Simulation summary

## BaPdGa in P4/nmm
vdW-DF-C09 results
cell volume per atom: 26.6 Å³ per atom

## barium magnesium oxide BaMg2O3 in No. 71
SG4 results
cell volume per atom: 13.1 Å³ per atom

## BaO6SrTaTl in No. 216
r²SCAN results
cell volume per atom: 14.7 Å³ per atom

## tantalum boride Ta3B2 in No. 127
PET-OMAD-S (machine-learned potential) results
cell volume per atom: 12.4 Å³ per atom

## barium phosphide BaP in No. 187
PET-OMat-S (machine-learned potential) results
cell volume per atom: 33.9 Å³ per atom

## FH5Li6 in No. 12
PET-OMAD-S (machine-learned potential) results
cell volume per atom: 7.9 Å³ per atom

## CMo2Si in No. 31
r²SCAN results
cell volume per atom: 12.9 Å³ per atom

## NaZnAsO4 in I-4
PBEsol results
cell volume per atom: 14.4 Å³ per atom

## intermetallic PtNiAgAl3 in No. 99
PBEsol results
cell volume per atom: 14.0 Å³ per atom

## MAX-phase InNZr2, +1.5% biaxial strain in the (0001) plane
LDA results
cell volume per atom: 16.9 Å³ per atom

## HfRhNiCu in Pmmm, -1.6% biaxial strain in the (001) plane
PET-OMat-S (machine-learned potential) results
cell volume per atom: 13.8 Å³ per atom

## ordered VW0.5Mo0.5 in No. 225, at 3 GPa
SG4 results
cell volume per atom: 14.0 Å³ per atom

## intermetallic NiAu2Zn in No. 47
HSE06 results
cell volume per atom: 14.8 Å³ per atom

## ordered V2CS0.5Se0.5 in No. 187
HSE03+SOC results
cell volume per atom: 11.6 Å³ per atom

## intermetallic YNi2Ga4 in No. 139
PBEsol results
cell volume per atom: 14.9 Å³ per atom

## intermetallic TaPt5 in No. 65, at 4 GPa
PET-MAD-S 1.6 (machine-learned potential) results
cell volume per atom: 15.3 Å³ per atom

## Nb2Se5 in C2/c
vdW-DF3-opt1 results
cell volume per atom: 23.2 Å³ per atom

## MgY2ScP in P4/mmm
HISS results
cell volume per atom: 28.1 Å³ per atom

## F6O2Rh in No. 2, at 4 GPa
MACE-MPA-0+D3(BJ) (machine-learned potential) results
cell volume per atom: 12.0 Å³ per atom
observed: F6O2Rh (P-1) at ambient pressure: volume = 12.90 Å³/atom (diffraction)

## manganese diphosphide in No. 191
r2SCAN+rVV10 results
remark: not the ground state
cell volume per atom: 14.7 Å³ per atom

## zirconium tin oxide Zr3SnO8 in No. 215
PET-OMat-S (machine-learned potential) results
cell volume per atom: 11.5 Å³ per atom

## intermetallic Pt3Ag2Cu in No. 164
EAM (force field) results
cell volume per atom: 14.6 Å³ per atom

## HfZrNb2Si2 in I4mm
PET-MAD-S 1.6 (machine-learned potential) results
cell volume per atom: 18.0 Å³ per atom

## ordered Sn0.25Si0.75 in No. 164, at 6 GPa
PET-OMat-S (machine-learned potential) results
cell volume per atom: 22.2 Å³ per atom

## ordered In0.5Ga1.5Se2Te in No. 8
CAM-B3LYP+SOC results
cell volume per atom: 30.0 Å³ per atom

## hafnium tantalum carbide Hf3TaC4 in No. 123
PBEsol results
cell volume per atom: 11.9 Å³ per atom

## potassium lithium zinc oxide KLiZnO2 in No. 156
LAK results
cell volume per atom: 12.8 Å³ per atom

## intermetallic TaAl2 in No. 65
rMS-RPBEl results
cell volume per atom: 16.1 Å³ per atom

## Pt3TeS4Se in R3
optB88-vdW results
cell volume per atom: 20.9 Å³ per atom

## GeS5Sr4 in No. 79, at 4 GPa
r2SCAN+rVV10 results
cell volume per atom: 24.5 Å³ per atom

## tin germanide SnGe5 in No. 156
SevenNet-l3i5 (machine-learned potential) results
cell volume per atom: 25.5 Å³ per atom

## PTeY2 in No. 12
PBEsol results
cell volume per atom: 24.9 Å³ per atom